## cubic perovskite AgNbO₃
PBEsol results
volume: 12 Å^3/atom
expt.: AgNbO3 (Pbcm): volume 12.15 Å³/atom (292 K, diffraction)